First-principles data

Crystal; Symmetry; experimental value; Functional; Average volume per atom [Å³ per atom]
orthorhombic CaZrO3; Pnma; volume = 12.87 Å³/atom (diffraction); r2SCAN; 13